DFT results

Within r2SCAN, KCuMnS3 (Cmcm, orthorhombic) is found to have a ΔH_f of -0.86 eV/atom.

Within HSEsol, Be5Ga4B6S20 (I-4, tetragonal) is found to have a theoretical E_g of 3.57 eV.

Within r2SCAN+rVV10, CsInBiSb (Pc) is found to have a total magnetic moment per atom of 0.00 μB/atom.

AgAsS2 (Cm, monoclinic) was studied in PBE, where its total magnetic moment per atom equals 0.00 μB/atom.

AgBaErS3 (C2/m, monoclinic) was studied in PBE (remark: 4f moments left out), where its total magnetic moment per atom equals 0.00 μB/atom.

Within the learned potential PET-OMATPES, at its own relaxed structure and not DFT's, Lu2VO5 (C2/m) is found to have a MLIP-relaxed volume of 11.86 Å³/atom, a formation energy ΔE_f with structures relaxed and evaluated by a machine-learned interatomic potential of -3.527 eV/atom and an energy relative to competing phases from a machine-learning potential at its own optimized geometries of -7 meV/atom.

Within an optimally tuned hybrid (PBE-based), GaPO4 (I-4, tetragonal) is found to have a tuned percentage of short-range HF exchange of 36.0 % and a Wannier function spread (tuning orbital) of 1.49 Å².

cubic BaFeO3 (Pm-3m, cubic) was studied in r2SCAN+U, where its cell volume per atom equals 12.4 Å³/atom. As measured, BaFeO3 (R3m) has a volume of 13.08 Å³/atom (293 K, diffraction).